Formula & Space group & Case & expt. & Method & Formation energy [eV per atom] \\
\hline
MoSeS (molybdenum sulfide selenide) & P3m1 & - & - & r2SCAN+rVV10 & -0.87 \\
Ti13P2S27 & P3 & - & - & HSE06+D3 & -1.32 \\
Hf13Zn14AgO42 & P1 & - & - & hybrid DFT (HSE06) & -2.53 \\
InRe3N6 & I41/amd & - & - & DFT (r2SCAN) & 0.13 \\
CuNi3Te8 & P-3m1 & - & - & r2SCAN+rVV10 & -0.18 \\
B2 GaCo & - & - & formation enthalpy = -71 kJ/mol (B2) & DFT (PBEsol) & -0.33 \\
Sc2W7 & I4/mmm & no spin & - & r2SCAN+rVV10 & 0.23 \\
Cd3TeSeS & P63mc & - & - & r2SCAN+rVV10 & -0.65 \\
GaRhO3 & R-3 & - & - & DFT (r2SCAN) & -1.43 \\
Ru2Fe3Si3 & P63/mcm & - & - & DFT (r2SCAN) & -0.24 \\
AlCdKP2 & P2/m & - & - & DFT (r2SCAN) & -0.60 \\
olivine-type cadmium orthogermanate & - & - & - & hybrid DFT (HSE06) & -1.42 \\
Pa4CuTl11F32 & Cm & - & - & PBE0 & -2.95 \\
Sc6Hf4C8Bi & P2/m & - & - & DFT (r2SCAN) & -0.82 \\
GeSe2 (germanium diselenide) & P42/nmc & - & GeSe2 (phase not stated): formation enthalpy = -90 kJ/mol (298 K) & r2SCAN+rVV10 & -0.27 \\
NaLiCaZrF8 & C2 & - & - & hybrid DFT (HSE06) & -3.67 \\
PdRhCoFe2 & I4mm & - & - & DFT (r2SCAN) & -0.14 \\
CuNaK4O3 & Immm & - & - & r2SCAN+rVV10 & -1.20 \\
YBaHO2 & Imma & - & - & DFT (r2SCAN) & -2.63 \\
InSe (indium monoselenide) & P3m1 & - & InSe (R3m): formation enthalpy = -118 kJ/mol (at 298 K) & r2SCAN+rVV10 & -0.51 \\
WO3 (tungsten trioxide) & Pna21 & - & WO3 (P21/c): formation enthalpy = -201.45 kcal/mol (298 K, yellow form) & r2SCAN+U & -2.19 \\
RuBi3Ag20F32 & I-4 & - & - & HSEsol & -1.36 \\
Ta12Ag6N5 & C2/m & - & - & DFT (PBEsol) & -0.57 \\
Na2Si6O13 & Aea2 & - & - & DFT (r2SCAN) & -2.89 \\
HgSbTeF7 & P-1 & - & - & r2SCAN+rVV10 & -2.09 \\
Rh3Sn & P63/mmc & - & - & DFT (r2SCAN) & -0.27 \\
Tl2S & P63/mmc & - & Tl2S (R-3): formation enthalpy = -97.1 kJ/mol (298 K) & HSE06+D3 & -0.32 \\
BiS2 (bismuth disulfide) & P21/c & - & - & r2SCAN+rVV10 & -0.32 \\
CdMg2As2 & Ibca & - & - & DFT (r2SCAN) & -0.58 \\
Nb4Au2TlCN & R3m & - & - & DFT (r2SCAN) & -0.48 \\
La3AsTe3 & P213 & - & - & DFT (PBEsol) & -1.59 \\
Hg3La2Na2 & I4/mmm & - & - & r2SCAN+rVV10 & -0.40 \\